{"compound": "rhombohedral Pb2CdSnTe4", "space_group": "No. 160", "system": "neutral Cd-on-Te antisite (next to 3 Cd and 3 Pb), 32-atom cell", "method": "rev-vdW-DF2", "calculated largest spacing between adjacent energy levels near the Fermi level [eV]": 0.260, "calculated ε(lowest unoccupied) − ε(highest occupied) [eV]": 0.000}
{"compound": "ZnAg11Nb4S16", "space_group": "I-42m", "method": "hybrid DFT (HSE06)", "calculated largest spacing between adjacent energy levels near the Fermi level [eV]": 1.335, "calculated ε(lowest unoccupied) − ε(highest occupied) [eV]": 0.842, "maximum local spin moment [μB]": 0.291}
{"compound": "monoclinic Sn2Ge2SSe7", "space_group": "No. 6", "method": "r²SCANh", "calculated largest spacing between adjacent energy levels near the Fermi level [eV]": 0.802, "calculated ε(lowest unoccupied) − ε(highest occupied) [eV]": 0.802}
{"compound": "triclinic AuAsS4", "space_group": "No. 2", "system": "P dopant on a S site (site 1 of 4), 1 in 24", "method": "HSE06+D3(BJ)", "calculated largest spacing between adjacent energy levels near the Fermi level [eV]": 0.782, "calculated ε(lowest unoccupied) − ε(highest occupied) [eV]": 0.000}
{"compound": "rhombohedral RbRuCl6", "space_group": "No. 166", "system": "Br dopant on a Cl site, 1 in 24", "method": "GW (G0W0 from r²SCAN)", "calculated largest spacing between adjacent energy levels near the Fermi level [eV]": 2.486, "calculated ε(lowest unoccupied) − ε(highest occupied) [eV]": 2.486}
{"compound": "Th3P4-type Hf3N4", "system": "La dopant on a Hf site, 1 in 12", "observed": "undoped Hf3N4 (I-43d): band gap = 1.8 eV (at an unstated temperature, by x-ray absorption and emission)", "method": "hybrid DFT (HSE06)", "remark": "doubtful: the k-mesh, or the interpolation on it, may be too coarse", "calculated largest spacing between adjacent energy levels near the Fermi level [eV]": 1.727}
{"compound": "monoclinic LuVO4", "space_group": "No. 15", "system": "Re dopant on a Lu site, 1 in 4", "observed": "undoped LuVO4 (I41/amd): band gap = 3.87 eV (luminescence excitation spectra)", "method": "DSH", "calculated largest spacing between adjacent energy levels near the Fermi level [eV]": 3.217, "calculated ε(lowest unoccupied) − ε(highest occupied) [eV]": 3.217, "total magnetization of the cell [μB]": 4, "maximum local spin moment [μB]": 1.815}
{"compound": "trigonal La2PbCl2", "space_group": "No. 164", "system": "neutral Cl-on-Pb antisite, 30-atom cell", "method": "HSE06+D3(BJ)", "remark": "doubtful: the moment doesn't fit the electron count, so bands are partly filled on this k-mesh", "calculated largest spacing between adjacent energy levels near the Fermi level [eV]": 0.486, "calculated ε(lowest unoccupied) − ε(highest occupied) [eV]": 0.000, "total magnetization of the cell [μB]": 0.501, "maximum local spin moment [μB]": 0.040}
{"compound": "orthorhombic Cd3ZnSe4", "space_group": "No. 38", "method": "hybrid DFT (HSE06)", "calculated largest spacing between adjacent energy levels near the Fermi level [eV]": 1.582, "calculated ε(lowest unoccupied) − ε(highest occupied) [eV]": 1.582}
{"compound": "orthorhombic CsRbLi2Br4", "space_group": "No. 38", "system": "Se dopant on a Br site (site 2 of 3), 1 in 16", "method": "HISS", "calculated largest spacing between adjacent energy levels near the Fermi level [eV]": 2.734, "calculated ε(lowest unoccupied) − ε(highest occupied) [eV]": 2.384, "total magnetization of the cell [μB]": 1, "maximum local spin moment [μB]": 0.628}
{"compound": "trigonal Mg2SiO4", "space_group": "No. 164", "system": "Pt dopant on a Si site, 1 in 6", "observed": "undoped Mg2SiO4 (forsterite, Pnma): band gap = 7.8 eV", "method": "r²SCAN0", "calculated largest spacing between adjacent energy levels near the Fermi level [eV]": 4.939, "calculated ε(lowest unoccupied) − ε(highest occupied) [eV]": 4.939}
{"compound": "tetragonal Be2SnGeAs4", "space_group": "No. 82", "system": "Ga dopant on a Ge site, 1 in 4", "method": "DFT (PBEsol)", "calculated largest spacing between adjacent energy levels near the Fermi level [eV]": 0.495, "calculated ε(lowest unoccupied) − ε(highest occupied) [eV]": 0.000}
{"compound": "monoclinic AuGaS2", "space_group": "No. 9", "system": "Ge dopant on a Ga site, 1 in 8", "method": "hybrid DFT (HSE06)", "calculated largest spacing between adjacent energy levels near the Fermi level [eV]": 0.720, "calculated ε(lowest unoccupied) − ε(highest occupied) [eV]": 0.720, "total magnetization of the cell [μB]": 1, "maximum local spin moment [μB]": 0.176}
{"compound": "stannite-type Cu2CdSnSe4", "system": "Ta dopant on a Sn site, 1 in 4", "observed": "undoped Cu2CdSnSe4 (I-42m): band gap = 0.96 eV", "method": "HISS", "remark": "doubtful: the moment doesn't fit the electron count, so bands are partly filled on this k-mesh", "calculated largest spacing between adjacent energy levels near the Fermi level [eV]": 0.542, "calculated ε(lowest unoccupied) − ε(highest occupied) [eV]": 0.000, "total magnetization of the cell [μB]": 0.750, "maximum local spin moment [μB]": 0.473}
{"compound": "orthorhombic CdHg2S2Se", "space_group": "No. 36", "method": "r²SCAN+D3(BJ)", "calculated largest spacing between adjacent energy levels near the Fermi level [eV]": 0.294, "calculated ε(lowest unoccupied) − ε(highest occupied) [eV]": 0.294}
{"compound": "monoclinic Ca5MgS6", "space_group": "No. 12", "system": "In dopant on a Ca site (site 1 of 3), 20% In", "method": "DFT (PBEsol)", "calculated largest spacing between adjacent energy levels near the Fermi level [eV]": 1.485, "calculated ε(lowest unoccupied) − ε(highest occupied) [eV]": 0.000}
{"compound": "tetragonal Ba2ZrSnO6", "space_group": "No. 123", "system": "neutral O-site vacancy (next to 2 Zr), 30-atom cell", "observed": "undoped BaZr0.5Sn0.5O3 (alloy, Pm-3m): band gap = 4.2 eV (UV-vis diffuse reflectance at room temperature)", "method": "hybrid DFT (HSE06)", "calculated largest spacing between adjacent energy levels near the Fermi level [eV]": 3.489, "calculated ε(lowest unoccupied) − ε(highest occupied) [eV]": 1.207}
{"compound": "CaAl2S2Se2", "space_group": "Cccm", "system": "neutral S vacancy, 56-atom cell", "method": "CAM-B3LYP", "calculated largest spacing between adjacent energy levels near the Fermi level [eV]": 5.867, "calculated ε(lowest unoccupied) − ε(highest occupied) [eV]": 5.867}
{"compound": "tetragonal Zr3GeO8", "space_group": "No. 121", "system": "Mn dopant on a Zr site (8-fold site), 1 in 6", "method": "DD-PBE0", "remark": "doubtful", "calculated largest spacing between adjacent energy levels near the Fermi level [eV]": 1.850}
{"compound": "pyrite-type SiN2", "system": "Co dopant on a Si site, 1 in 16", "method": "DSH", "remark": "doubtful", "calculated largest spacing between adjacent energy levels near the Fermi level [eV]": 3.405}
{"compound": "monoclinic C2NH8Br", "space_group": "No. 11", "method": "DSH", "calculated largest spacing between adjacent energy levels near the Fermi level [eV]": 8.202, "calculated ε(lowest unoccupied) − ε(highest occupied) [eV]": 8.202}
{"compound": "monoclinic In4Al3Sb7", "space_group": "No. 8", "system": "S dopant on a Sb site (site 7 of 7), 1 in 21", "method": "hybrid DFT (HSE06)", "remark": "doubtful: the cell, or its vacuum, may be too small for this result", "calculated largest spacing between adjacent energy levels near the Fermi level [eV]": 0.316}
{"compound": "trigonal BeSe", "space_group": "No. 164", "system": "As dopant on a Se site, 1 in 18", "observed": "undoped BeSe (adamantine, F-43m): band gap = 4.3 eV (300 K)", "method": "r²SCAN+rVV10", "remark": "doubtful: the moment doesn't fit the electron count, so bands are partly filled on this k-mesh", "calculated largest spacing between adjacent energy levels near the Fermi level [eV]": 2.909, "calculated ε(lowest unoccupied) − ε(highest occupied) [eV]": 0.000}
{"compound": "trigonal La3Y2LuO9", "space_group": "No. 156", "system": "N dopant on an O site (next to 2 La, 1 Lu and 1 Y), 3.7% N", "method": "hybrid DFT (HSE06)", "calculated largest spacing between adjacent energy levels near the Fermi level [eV]": 2.675, "calculated ε(lowest unoccupied) − ε(highest occupied) [eV]": 2.675, "total magnetization of the cell [μB]": 1, "maximum local spin moment [μB]": 0.766}
{"compound": "chalcopyrite AgGaS2", "space_group": "No. 122", "system": "Fe dopant on a Ga site, 1 in 8", "observed": "undoped AgGaS2 (chalcopyrite, I-42d): band gap = 2.7 eV (298 K)", "method": "hybrid DFT (HSE06)", "calculated largest spacing between adjacent energy levels near the Fermi level [eV]": 1.814, "calculated ε(lowest unoccupied) − ε(highest occupied) [eV]": 1.814, "total magnetization of the cell [μB]": 5, "maximum local spin moment [μB]": 3.877}
{"compound": "hexagonal AlSe", "space_group": "No. 186", "method": "HSE06+D3(BJ)", "calculated largest spacing between adjacent energy levels near the Fermi level [eV]": 1.859, "calculated ε(lowest unoccupied) − ε(highest occupied) [eV]": 1.859}
{"compound": "rhombohedral InSbGeTe4", "space_group": "No. 160", "system": "neutral Sb-on-Te antisite (next to 3 Ge and 3 Sb), 28-atom cell", "method": "hybrid DFT (HSE06)", "calculated largest spacing between adjacent energy levels near the Fermi level [eV]": 0.365, "calculated ε(lowest unoccupied) − ε(highest occupied) [eV]": 0.000}
{"compound": "monoclinic CsRbIn2O2", "space_group": "No. 8", "method": "DFT (r2SCAN)", "calculated largest spacing between adjacent energy levels near the Fermi level [eV]": 1.085, "calculated ε(lowest unoccupied) − ε(highest occupied) [eV]": 1.085}
{"compound": "cryolite-type Na3NiF6", "system": "O dopant on a F site (site 2 of 3), 1 in 24", "method": "DFT (r2SCAN)", "calculated largest spacing between adjacent energy levels near the Fermi level [eV]": 0.772, "calculated ε(lowest unoccupied) − ε(highest occupied) [eV]": 0.772}
{"compound": "tetragonal Rb2TeO4", "space_group": "No. 139", "method": "hybrid DFT (HSE06)", "calculated largest spacing between adjacent energy levels near the Fermi level [eV]": 2.850, "calculated ε(lowest unoccupied) − ε(highest occupied) [eV]": 2.850}
{"compound": "hexagonal NaBC", "space_group": "No. 194", "system": "Sr dopant on a Na site, 12.5% Sr", "method": "DFT (r2SCAN)", "remark": "doubtful: the moment doesn't fit the electron count, so bands are partly filled on this k-mesh", "calculated largest spacing between adjacent energy levels near the Fermi level [eV]": 0.426, "calculated ε(lowest unoccupied) − ε(highest occupied) [eV]": 0.000}
{"compound": "Ga2Al5P7", "space_group": "Imm2", "system": "Ni substituting for Ga, 1 in 4", "method": "DD-RSH-CAM", "remark": "doubtful: the moment doesn't fit the electron count, so bands are partly filled on this k-mesh", "calculated largest spacing between adjacent energy levels near the Fermi level [eV]": 1.298, "calculated ε(lowest unoccupied) − ε(highest occupied) [eV]": 0.000, "total magnetization of the cell [μB]": 1.5, "maximum local spin moment [μB]": 1.680}